First-principles data

Crystal & Symmetry & System & experimental value & Method & Remark & Result \\
\hline
fcc copper & - & - & a = 3.61 Å (fcc, 298 K) & revPBE & - & cell length a 3.660 angstrom \\
Mo3Ni2O8 & P63mc, No. 186 & - & - & PBE+D3 & D3 may have made this false & average volume per atom 10.8 Å^3/atom \\
Cr2N (dichromium nitride) & P-31m, No. 162 & - & band gap = 0 eV (metallic, no gap) & r2SCAN0 & - & calculated energy band gap 0.44 eV \\
Cu2ZnSnSe4 & I-42m & - & volume = 22.93 Å³/atom (diffraction) & vdW-DF-cx & - & average volume per atom 23.0 Å^3/atom \\
NaCl-type yttrium antimonide & - & - & bulk modulus = 58 GPa (synchrotron powder X-ray diffraction under pressure) & revPBE+D3 & - & K_0 66 GPa \\
AgAuTe4 & P2/c & - & - & B3LYP & - & enthalpy of formation -0.09 eV/atom \\
B2 CoTi & - & - & - & r²SCAN & - & average volume per atom 13.3 Å^3/atom \\
CaMg2 & P63/mmc & - & formation enthalpy = -40.18 kJ/mol (calorimetry) & vdW-DF-cx & - & enthalpy of formation -0.13 eV/atom \\
orthorhombic lead hafnate & Pbam, No. 55 & - & - & rVV10 & - & G (polycrystalline average) 74.5 GPa; effective isotropic Young modulus Y 188 GPa; isotropic Poisson's ratio 0.263; elastic stiffness constant C11 213 GPa; elastic stiffness constant C12 89.0 GPa; elastic stiffness constant C13 60.2 GPa \\
demicheleite-(Br) (bismuth sulfide bromide) & - & r2SCAN+rVV10 optimized structure & BiSBr (Pnma): smallest direct gap = 2.03 eV (film, photothermal deflection spectroscopy) & r2SCANh & - & calculated E_g^dir 2.90 eV \\
TaPbSe2 & P-6m2, No. 187 & - & - & revPBE & - & enthalpy of formation -0.61 eV/atom \\
AuTeI & P21/c, No. 14 & r2SCAN+rVV10 optimized structure & optical gap = 0.9 eV (approximate value, spectral reflectance) & LC-ωPBE & - & calculated E_g^dir 5.29 eV \\